DFT results

Formula; Space group; Case; Functional; Remark; Calculated band-gap energy [eV]; measured
CsSbP2O8; P-3; uniaxial [0001] strain of +1.6%; GW (G₀W₀@PBE); -; 6.03; -
orthorhombic perovskite barium zirconium trisulfide; -; (010) biaxial strain, ε = -1.5%; PBEsol; -; 0.82; unstrained BaZrS3 (orthorhombic perovskite, Pnma): band gap = 1.96 eV (single crystal, 80 K, photoluminescence)
Mg2CdSnO4; Pm; at 4 GPa; rev-vdW-DF2; doubtful: the cells may differ in a second way, such as a distortion that only some of them made, so their differences needn't come from the stated change; 1.03; -
SnCdO2; P4mm; at 4.5 GPa; LDA; -; 0.00; -
La2CoVS6; P4/mmm; -; WC; -; 0.00; -
Al2NP; P3m1; -1.5% biaxial strain in the (0001) plane; PBE; -; 0.00; -
Ti2Ni2GeSi3; Pm; uniaxial [100] strain of -1%; PBE; -; 0.00; -
AgInCl4; C2/m; (100) biaxial strain, ε = +0.75%; LDA; -; 1.53; -
WMoN2; P3m1; P3m1-type order, 12% pairs of dissimilar atoms; PBE; -; 0.00; -
WMoS2Se2; P3m1; ε = +2% along [11-20], all other strain components zero; GLLB-SC; -; 1.15; WMoS2Se2 (alloy, P63/mmc): optical gap = 1.74 eV (nanostructure, UV-Vis absorbance)
GaPO4; C2221; +1.6% uniaxial strain along [010], other dimensions held; PBE; -; 4.58; unstrained GaPO4 (P3121): band gap = 7.1 eV
NbS2Cl2; C2/m; -; GW (G₀W₀@PBEsol); -; 2.44; band gap = 1.89 eV (single crystal, 298 K, indirect, optical absorption)
CdHfO3 (cadmium hafnate); R3c; lattice fixed to that of ZnHfO3; PBE+U; -; 3.03; -
SnPtS2Se2; -; free-standing 2D crystal; rev-vdW-DF2; -; 0.90; -
InGaPSb; Pmm2; lattice fixed to that of InGaAsSb; HSE06+D3(BJ); doubtful: the step to a band edge, which was taken from another method's bands, may not hold here; 0.00; -
wurtzite carborundum; -; (0001) biaxial strain, ε = +1%; PBE0@PBE; -; 3.98; unstrained SiC (2H, P63mc): band gap = 3.2 eV
SnGeO4; P-3m1; -; rVV10; -; 1.38; -
ScBN2; P3m1; -; GW (G₀W₀@PBEsol); -; 3.40; -
Li2GeWO6; R-3; ε_biax = +3.6% in the (10-10) plane, all other strains zero; HSE06@PBE; -; 3.82; -
LaLuAl2O6; P4/mmm; at 10 GPa; PBEsol; -; 3.19; -
SrS2 (strontium disulfide); I4/mcm; -; HSE06@PBE; -; 2.31; SrS2 (C2/c): band gap = 2.47 eV (nanostructure, diffuse reflectance)
TaRu; P4/mmm; -; LDA; -; 0.00; -
TiSe2 (titanium(IV) selenide); -; free-standing 2D crystal, lattice fixed to that of GeSe2; r2SCAN+rVV10; -; 0.00; -
Mo4S5Se3; Pm; Pm order with 50% unlike pairs; GFN1-xTB (tight binding); doubtful: it relaxed to a cell whose proportions differ from the given one's by over 8%; 0.94; -
SrPbSc4O8; Amm2; -; HSE06; -; 3.79; -
Ag2Se (silver(I) selenide); I4/mmm; ε_biax = +1% in the (001) plane, all other strains zero; PBEsol; -; 0.00; unstrained Ag2Se (orthorhombic, P212121): band gap = 0.15 eV
BiSbTe3; R3m; uniaxial [11-20] strain of -3%; PBE+D3(BJ); doubtful: the gap is so narrow that the bands may be crossed or inverted; 0.03; -
Co3NiCu3Zn; P-6m2; pressure: 6 GPa; PW91; -; 0.00; -
MgV2O6; C2/m; at 10 GPa; HSEsol; -; 4.07; -
InGaAl2P4; P-42m; -; HSE06@PBE; -; 2.21; -
MgZnO2; P3m1; P3m1-type order, 17% pairs of dissimilar atoms; HSE06; -; 3.05; MgZnO2 (alloy, P63mc): band gap = 4.5 eV (film)
CuGaI4; I-4; -; HSEsol; -; 2.76; -